compound & space group & system & lab value & theory & atomic volume [Å³ per atom] \\
\hline
PbGeO4 & No. 113 & - & - & DFT-PBEsol & 12 \\
In4PAs3 & I-42m & - & - & DFT (r2SCAN) & 28 \\
Mg3Zr2 & No. 166 & biaxial ε∥ = +3%, (0001) plane & - & OFR2 & 24 \\
Y2AlSi2 & No. 71 & biaxial ε∥ = +0.5%, (001) plane & unstrained Y2AlSi2 (Immm): volume = 20.17 Å³/atom (diffraction) & DFT (LDA) & 19 \\
In4CN2O & No. 121 & - & - & SOGGA & 16 \\
chalcopyrite MgSiAs2 & I-42d & - & - & PET-OMAD-S (machine-learned potential) & 23 \\
In4SnO8 & C2/m & - & - & DFT-PBEsol & 14 \\
LaPtNiZn & No. 160 & - & - & hybrid DFT (HSE06) & 20 \\
SrZnS2O8 & No. 164 & - & - & DFT-PBEsol & 13 \\
Na4AuIBrCl & P2/m & +1.6% uniaxial strain along [001] & - & MACE-MPA-0 (machine-learned potential) & 29 \\
Sc2Si & No. 194 & - & - & DFT (r2SCAN) & 19 \\
rock-salt ScSe & Fm-3m & - & volume = 20.09 Å³/atom (diffraction) & DFT (r2SCAN) & 20 \\
ordered Ga0.25Al0.75P0.25As0.75 & No. 6 & - & - & DFT (r2SCAN) & 22 \\
Mo4InGeC2 & No. 187 & - & - & DFT-PBEsol & 14 \\
BaSrPdAg & Amm2 & +1% biaxial strain in the (001) plane & - & DFT-PBEsol & 30 \\
Ni5Pb & No. 155 & - & - & MACE-MPA-0 (machine-learned potential) & 13 \\